Simulation summary

DFT-PBEsol run on TaCrIr6 (space group P4/mmm) finished: magnetic moment per atom = 0.15 μ_B/atom
hybrid DFT (HSE06) run on TaRuCoGa (space group F-43m), (111) biaxial strain, ε = +1% finished: magnetic moment per atom = 0.25 μ_B/atom
AM05 run on Nb2FeIr3 (space group Cmmm) finished: magnetic moment per atom = 0.12 μ_B/atom
hybrid DFT (HSE06) run on Fe2Co7Pt3 (space group Cm) finished: magnetic moment per atom = 1.77 μ_B/atom
hybrid DFT (HSE06) run on Sr2LuFeO6 (space group Fm-3m), (001) biaxial strain, ε = -1% (remark: not the ground state) finished: magnetic moment per atom = 0.30 μ_B/atom
vdW-DF2 run on BaMn2Sn2 (space group I4/mmm) finished: magnetic moment per atom = 0.00 μ_B/atom
DFT (LDA) run on O (space group P4_2/mnm), at a pressure of 8 GPa finished: magnetic moment per atom = 0.86 μ_B/atom
MS1 run on UIrPb2 (space group Immm) finished: magnetic moment per atom = 0.49 μ_B/atom
GAM run on Mn3Co4Al (space group Cmmm), +0.75% biaxial strain in the (001) plane finished: magnetic moment per atom = 1.71 μ_B/atom
hybrid DFT (HSE06) run on BiGa2FeO6 (space group R3) (remark: not the ground state) finished: magnetic moment per atom = 0.50 μ_B/atom
DFT-PBEsol run on Fe3C (space group P6_322), (0001) biaxial strain, ε = -1.5% finished: magnetic moment per atom = 1.32 μ_B/atom; vs experimental value: unstrained Fe3C (cementite, Pnma): saturation moment per atom 1.2 μB (291 K, average per Fe atom at 18 C)
MVS run on Mn3CdO4 (space group Pmmm), fixed Mg3CdO4 cell finished: magnetic moment per atom = 1.88 μ_B/atom
DFT-PBEsol run on Fe2CoMn3 (space group P2/m), fixed Fe2CoPt3 cell finished: magnetic moment per atom = 2.71 μ_B/atom
DFT-PBEsol run on ZnNi5 (space group P-62m), fixed MgNi5 cell finished: magnetic moment per atom = 0.33 μ_B/atom
DFT (LDA) run on A15 Fe (space group Pm-3n) finished: magnetic moment per atom = 1.84 μ_B/atom; vs experimental value: Fe (bcc, Im-3m): saturation moment per atom 2.2 μB
rMS-RPBEl run on Co2Mg3 (space group P-3m1), fixed Co2In3 cell finished: magnetic moment per atom = 0.57 μ_B/atom
hybrid DFT (HSE06) run on BaLaFeAsO6 (space group Cm) finished: magnetic moment per atom = 0.40 μ_B/atom
DFT-PBEsol run on VMnFeMg (space group P4_2/mmc) (remark: doubtful) finished: magnetic moment per atom = 0.50 μ_B/atom
hybrid DFT (HSE06) run on CsUCuSe3 (space group Cmcm), (100) biaxial strain, ε = +0.5% finished: magnetic moment per atom = 0.33 μ_B/atom
MS-B86bl run on Ni2Co5Cu (space group Cmmm), fixed Pt2Co5Cu cell finished: magnetic moment per atom = 1.31 μ_B/atom
PBEsol+SOC run on SrV10O15 (space group Cmce) finished: magnetic moment per atom = 0.23 μ_B/atom
LDA+U run on C14H24N2NiO15P4 (space group C2/c), at 2 GPa finished: magnetic moment per atom = 0.03 μ_B/atom
DFT-PBEsol run on FeIrPtGa (space group F-43m) finished: magnetic moment per atom = 0.87 μ_B/atom
hybrid DFT (HSE06) run on Sr3NiN2O (space group P4/mmm), +1.5% (001) biaxial strain, out-of-plane dimension fixed finished: magnetic moment per atom = 0.00 μ_B/atom
hybrid DFT (HSE06) run on Gd6As2P3Te (space group C2/m) finished: magnetic moment per atom = 3.53 μ_B/atom
mBEEF run on H2CoO2, ultrathin sheet, ↑↑↓ finished: magnetic moment per atom = 0.20 μ_B/atom
vdW-DF-cx+U run on PNi2GaO6 (space group R3) finished: magnetic moment per atom = 0.00 μ_B/atom
hybrid DFT (HSE06) run on MnTiH6 (space group R-3m) finished: magnetic moment per atom = 0.35 μ_B/atom
hybrid DFT (HSE06) run on Li7Mn5O12 (space group P2/m), (100) biaxial strain, ε = -3% finished: magnetic moment per atom = 0.50 μ_B/atom
BEEF-vdW run on Ru4CoNi3 (space group Imm2), at 5 GPa finished: magnetic moment per atom = 0.14 μ_B/atom
HISS run on Co2Ni2Cu3 (space group Imm2), at a pressure of 16 GPa finished: magnetic moment per atom = 0.77 μ_B/atom
DFT-PBEsol run on GdSbSO2 (space group Cm) finished: magnetic moment per atom = 1.40 μ_B/atom